Calculated properties

Compound; Space group; System; measured; Method; Remark; Cell volume per atom [Å3/atom]
SnSe3; P4/nmm; -; -; LDA+SOC; doubtful: it relaxed to a cell whose proportions differ from the given one's by over 8%; 23.5
Zr6RuRh; I4/mmm; -; -; MS-PBEl; -; 20.1
87R-silicon carbide; R3m; +2.4% equibiaxial strain in (0001); unstrained SiC (R3m): volume 10.36 Å³/atom (diffraction); Tersoff (force field); -; 10.8
Hf3VC3N; R3m; -; -; r²SCAN+D3(BJ); -; 11.3
Ag2CdGeS3Se; Cm; -; -; DFT (r2SCAN); -; 23.8
GeIBr2; C2/m; under 3 GPa pressure; -; HSE06+D3; -; 31.9
Zn7HgSe7Te; P3m1; +1% [0001] uniaxial strain; -; PET-OMat-S (machine-learned potential); -; 25.3
CaCoS2O8; C2/m; ferromagnetic alignment; -; DFT-LDA; -; 11.5
C3H6N8; P-1; under 1.5 GPa pressure; C3H6N8 (P-1) at ambient pressure: volume 8.57 Å³/atom (150 K, diffraction); rVV10; -; 8.0
CuHg2InS4; Cm; -1.2% equibiaxial strain in (100); -; vdW-DF-C09; -; 22.4
PtCoO2; R-3m; +1.5% uniaxial strain along [0001]; -; DFT (PBEsol); -; 10.1
CoNi3Ge2Si2; Pm; -; -; DFT (PBEsol); -; 12.4
Au2InSn; Pmmn; started as P21/m; -; MACE-MPA-0 (machine-learned potential); -; 23.6
InCuGa2O4; P-6m2; -; -; DFT (PBEsol); -; 11.8
RhBO3; R-3c; -; -; DFT (PBEsol); -; 8.9
Ti2N2S; Cmc2_1; +1% [001] uniaxial strain; -; DFT (PBEsol); -; 17.8
CsRbCu2F6; I422; under 6 GPa pressure; -; PBE0; -; 14.0
CsZnP; P-6m2; -; -; PET-MAD-S 1.6 (machine-learned potential); -; 28.0
MgLa2SiSe6; R-3; -; -; DFT (r2SCAN); -; 24.5
PuCo3C; Pm-3m; -; -; PET-OMat-S (machine-learned potential); -; 12.2
Ag3AlB8; P6/mmm; -; -; SG4; -; 9.7
MgCdS2; P-4m2; -; -; PBEsol+D3(BJ); -; 23.4
β-iron disilicide; -; -3% equibiaxial strain in (010); unstrained FeSi2 (Cmce): volume 12.54 Å³/atom (diffraction); hybrid DFT (HSE06); -; 11.5
La2DyAg; I4/mmm; -; -; DFT (r2SCAN); -; 31.1